formula, symmetry, case, expt., functional, remark, ω_max(Γ) [cm^-1]
orthorhombic Cd4HgS4Te, Imm2, -, -, DFT (PBEsol), without LO-TO splitting, 272
orthorhombic carbon dioxide, Pnma, 3 GPa, "CO2 (alpha-CO2 (cubic), Pa-3): highest zone-centre phonon 2344 cm⁻¹ (film, 65 K, infrared transmission spectroscopy)", HSE06+D3, without LO-TO splitting, 2497